Simulation summary

* lithium nitride (Li3N) (Pm-3m), -1.5% uniaxial strain parallel to [001]: PBEsol V/N 14 Å^3/atom; vs measured: unstrained Li3N (P6/mmm): volume 11.36 Å³/atom (diffraction)
* YAuAl2 (Cmcm): r2SCAN+SOC V/N 19 Å^3/atom